Computed values

orthorhombic Ga₂AlAs₃ (Imm2, orthorhombic) | r2SCAN | cell volume per atom 23 Å³/atom
WMo (Cmmm) | PBE | cell volume per atom 16 Å³/atom
cubic SrF₂ | PBEsol | cell volume per atom 16 Å³/atom [experiment: volume = 15.54 Å³/atom (diffraction)]
orthorhombic GaAlN₂ (Pmn2₁, orthorhombic) | PBE | cell volume per atom 11 Å³/atom
orthorhombic VWSi₄ (Cmmm, orthorhombic) | r2SCAN | cell volume per atom 13 Å³/atom
hexagonal Ti₃Co₃SiGe₂ (P6̄, hexagonal) | MACE-MPA-0 (machine-learned potential) | cell volume per atom 14 Å³/atom
monoclinic FeNi₂ (P2/m, monoclinic) | PET-OMat-S (machine-learned potential) | cell volume per atom 11 Å³/atom
CoPtGe2 (Pmn21) | MACE-MPA-0 (machine-learned potential) | cell volume per atom 15 Å³/atom
In2SiGeO7 (Cm) | SevenNet-l3i5+D3(BJ) (machine-learned potential) | cell volume per atom 13 Å³/atom
rock-salt PbSe (Fm3̄m, cubic) | PBE | cell volume per atom 30 Å³/atom [experiment: volume = 28.67 Å³/atom (298 K, diffraction)]
monoclinic Cd₄ZnHgTe₆ (Pm, monoclinic) | r2SCAN | cell volume per atom 34 Å³/atom
orthorhombic PtCu₃ (Pmmm, orthorhombic) | PBE | cell volume per atom 13 Å³/atom
trigonal LiNbO₃ | MACE-MPA-0 (machine-learned potential) | cell volume per atom 11 Å³/atom [experiment: volume = 10.55 Å³/atom (diffraction)]
monoclinic In₂Al₅PAs₆ (Cm, monoclinic) | PET-OMAD-S (machine-learned potential) | cell volume per atom 24 Å³/atom
triclinic ZnHg₂S₂Se (P1, triclinic) | Stillinger-Weber (force field) | cell volume per atom 24 Å³/atom
monoclinic HgMg₄ZnS₄Se₂ (Cm, monoclinic) | PET-OMAD-S (machine-learned potential) | cell volume per atom 23 Å³/atom
tetragonal WSi₂ (I4/mmm, tetragonal) | PBE | cell volume per atom 14 Å³/atom [experiment: volume = 13.48 Å³/atom (diffraction)]
AgInTeSe (Pmm2) | MACE-MPA-0 (machine-learned potential) | cell volume per atom 32 Å³/atom
B20 RuGe (P2₁3, cubic) | PET-OMat-S (machine-learned potential) | cell volume per atom 15 Å³/atom
rhombohedral In₂O₃ | PBEsol | cell volume per atom 13 Å³/atom [experiment: volume = 12.61 Å³/atom (diffraction)]
monoclinic CrFeB₈ (P2/m, monoclinic) | PET-OMat-S (machine-learned potential) | cell volume per atom 7 Å³/atom
monoclinic Cd₃STe₂ (Cm, monoclinic) | Stillinger-Weber (force field) | cell volume per atom 31 Å³/atom
cubic Cs₃KCl₄ (Pm3̄m, cubic) | PET-MAD-S 1.6 (machine-learned potential) | cell volume per atom 40 Å³/atom
MgTaVO6 (Amm2) | PBE (remark: doubtful: the cell isn't fully relaxed) | cell volume per atom 16 Å³/atom
orthorhombic Mg₂Zn₃Te₅ (Imm2, orthorhombic) | PET-MAD-S 1.6 (machine-learned potential) | cell volume per atom 30 Å³/atom
NiZn (C2/m) | PET-OMat-S (machine-learned potential) | cell volume per atom 12 Å³/atom [experiment: NiZn (Pm-3m): volume = 12.30 Å³/atom (diffraction)]
orthorhombic BaAl₂Si₂ (Pnma, orthorhombic) | MACE-MPA-0 (machine-learned potential) | cell volume per atom 23 Å³/atom [experiment: volume = 23.16 Å³/atom (298 K, diffraction)]
monoclinic In₃Al₂As₂P₃ (Cm, monoclinic) | PBE | cell volume per atom 25 Å³/atom
WSTe (R3m) | LDA | cell volume per atom 20 Å³/atom
orthorhombic ScInN₂ (Pmmn, orthorhombic) | PBE | cell volume per atom 12 Å³/atom
hexagonal ThHg₂ (P6₃/mmc, hexagonal) | r2SCAN | cell volume per atom 26 Å³/atom [experiment: volume = 24.96 Å³/atom (diffraction)]
rock-salt HfN | PBE | cell volume per atom 12 Å³/atom [experiment: volume = 11.53 Å³/atom (diffraction)]